GeSi5N8 in Pm, neutral N vacancy (site 8 of 8), 28-atom cell
functional: GGA-PBE
remark: doubtful
net spin moment of the cell: 0.458 μB
largest spin moment on one atom: 0.139 μB

MnFeTe2 in P-3m1, (11-20)-oriented surface, t_film = 6.2 Å
functional: GGA-PBE
remark: doubtful
spin polarisation near the Fermi level: -25.76 %

AlGaO3 in R3c, neutral Al-on-Ga antisite (Al_Ga), 40-atom supercell
functional: PBE0@PBE
calculated widest gap near the Fermi level: 6.700 eV
calculated gap between filled and empty levels: 6.700 eV
measured: AlGaO3 (alloy, R-3c): band gap 6.45 eV (film, XPS energy-loss onset)

TaMoSe4 in P-6m2, As on the Se site (As_Se) (next to 3 Ta), site fraction 1/16
functional: PET-MAD-S 1.6 (machine-learned potential)
remark: doubtful: it includes the strain energy of another functional's geometry
substitution energy: 1.49 eV